Computed values

Task: estimate the DFT-PBEsol result for Ge3SiO8 [R-3] (-2.4% biaxial strain in the (0001) plane).
Answer: volume 8.1 Å³ per atom

Task: estimate the DFT-r2SCAN result for In2N8Sc5Y [R3m, No. 160] (+4.5% uniaxial deformation along [11-20]).
Answer: hole mass (harmonic mean over directions) 0.553 m_e and uniaxial stress, positive in tension 13.43 GPa

Q: What does DFT-PBE give for GeSiO4 [C2] (+2.4% uniaxial strain along [100])?
A: The calculated smallest direct gap is 3.663 eV.

Task: estimate the r²SCAN+D3(BJ) result for NbOCl3 [P-421m] (+3.6% uniaxial strain along [100], other dimensions held).
Answer: mean distance to the nearest neighbour 2.136 Å, shortest distance from Nb to its first shell of neighbours 1.783 Å and longest distance from Nb to its first shell of neighbours 1.783 Å

Task: estimate the DFT-PBEsol result for CaZn2 [P6/mmm].
Answer: calculated band gap 0.00 eV

Q: What does SevenNet-l3i5 (machine-learned potential) give for BaHgSe2 [R-3m, No. 166] (remark: without LO-TO splitting)?
A: The highest zone-center phonon is 237 cm⁻¹.

Task: estimate the rev-vdW-DF2 result for SnC3 [P-4m2].
Answer: volume 10.5 Å³ per atom

Task: estimate the DFT-PBE result for HfNb2Si4W [Pmmm, No. 47] (P = 20 GPa).
Answer: volume 14.4 Å³ per atom

Q: What does DFT-r2SCAN give for ordered PbZr0.5Ti0.5O3 [R3m, No. 160]?
A: The calculated band gap is 2.95 eV.

Task: estimate the WC result for ordered PbS0.75Se0.125Te0.125 [R-3m, No. 166].
Answer: calculated band gap 0.38 eV

Q: What does HSE06@PBE give for HfSnS3O [Cm] (+2.4% uniaxial strain along [010])?
A: The calculated band gap is 1.41 eV.

Q: What does PBE+D3(BJ) give for ordered MoS1.75Se0.25 [Cm, No. 8]?
A: The hole mass (harmonic mean over directions) is 0.732 m_e.

Task: estimate the DFT (LDA) result for Cd4S5SeZn2 [P3m1, No. 156].
Answer: hole mass (harmonic mean over directions) 0.347 m_e

Q: What does RPBE give for N4Sn3 [I-43d, No. 220]?
A: The electron effective mass is 0.13 electron masses.

Q: What does DFT-PBE give for ordered In0.25Sc0.5Al0.25N [P2/m, No. 10] (remark: doubtful)?
A: The hole mass (harmonic mean over directions) is 0.463 m_e.

Task: estimate the DFT-r2SCAN result for Al2Cu5Rh [R-3m, No. 166].
Answer: volume 12.4 Å³ per atom

Task: estimate the DFT-PBEsol result for Ga3La [Pm-3m, No. 221].
Answer: formation energy -0.49 eV per atom

Q: What does WC give for a sheet of TaS2?
A: The density of states within about 0.2 eV of the Fermi level is 0.495 states/eV per atom.

Q: What does DFT (LDA) give for ordered In0.25Ga0.75P [R3m, No. 160] (-2.4% uniaxial deformation along [1-100])?
A: The calculated smallest direct gap is 0.869 eV.

Q: What does rev-vdW-DF2 give for hcp Sn [P63/mmc]?
A: The density of states within about 0.2 eV of the Fermi level is 0.565 states/eV per atom.

Task: estimate the DFT-PBEsol result for an ultrathin sheet of PbSe (-2% equibiaxial in-plane strain).
Answer: electron affinity 3.15 eV

Task: estimate the DFT-r2SCAN result for Mn2OS [R-3m, No. 166] (FM).
Answer: density of states within about 0.4 eV of the Fermi level 0.400 states/eV per atom, spin polarisation near the Fermi level 20.64 % and largest spin moment on one atom 4.174 μB

Q: What does r²SCAN+rVV10 give for Ge3Si11 [Imm2, No. 44] (P = 3 GPa)?
A: The volume is 20.0 Å³ per atom.

Task: estimate the DFT-PBE result for ordered AlAs0.5Sb0.5 [P-4m2, No. 115] (using the Ga2AsSb cell parameters).
Answer: calculated band gap 1.10 eV

Task: estimate the GFN1-xTB (tight binding) result for ordered W0.75Mo0.25Se2 [P-6m2, No. 187] (-1% biaxial strain parallel to (0001)).
Answer: volume 18.7 Å³ per atom

In the lab, unstrained BSi2Ti6 (P-62m) shows a volume of 14.86 Å³/atom (diffraction).
Q: What does DFT-PBE give for BSi2Ti6 [P-62m, No. 189] (-0.8% biaxial strain parallel to (0001))?
A: The volume is 14.6 Å³ per atom.

Q: What does PET-OMat-S (machine-learned potential) give for ordered Sc0.5In0.5N [P3m1, No. 156]?
A: The shear modulus (Hill average) is 50.11 GPa, the Young's modulus (Hill average) is 133.0 GPa, the elastic constant C11 is 211.4 GPa, the elastic constant C12 is 105.2 GPa, the elastic constant C13 is 90.90 GPa and the elastic constant C33 is 166.7 GPa.

Q: What does DFT-r2SCAN give for C2PbSi [P3m1, No. 156] (using the SnSiC2 cell parameters)?
A: The static dielectric constant is 13.1.

Q: What does DFT (LDA) give for Co2FeNi [Cmmm, No. 65] (under biaxial strain of -1.5% in the (001) plane, other dimensions fixed)?
A: The magnetic moment is 1.64 μB per atom.

Task: estimate the RPBE result for Cu2CdSiSe4 [I-4] (+2.4% biaxial strain in the (001) plane).
Answer: hole mass (harmonic mean over directions) 0.297 m_e

Task: estimate the MACE-MPA-0 (machine-learned potential) result for HgSeSnTe [Pmm2, No. 25] (-2% uniaxial deformation along [001]).
Answer: energy relative to the unstrained cell 0.581 meV/atom and uniaxial stress, positive in tension -0.303 GPa

As measured, Si (Fd-3m) has a Poisson's ratio of 0.28 (diamond cubic, 300 K, (100) orientation), a microindentation hardness of 11.27 GPa, a longitudinal speed of sound of 9101 m/s, a transverse speed of sound of 5.4 km/s and a Debye temperature of 658 K (diamond).
Task: estimate the DFT-PBEsol result for Si.
Answer: Poisson's ratio (Hill average) 0.232, Vickers hardness (empirical estimate) 9.244 GPa, longitudinal speed of sound in a polycrystal 8.697 km/s, transverse speed of sound in a polycrystal 5.140 km/s and elastic Debye temperature 623.2 K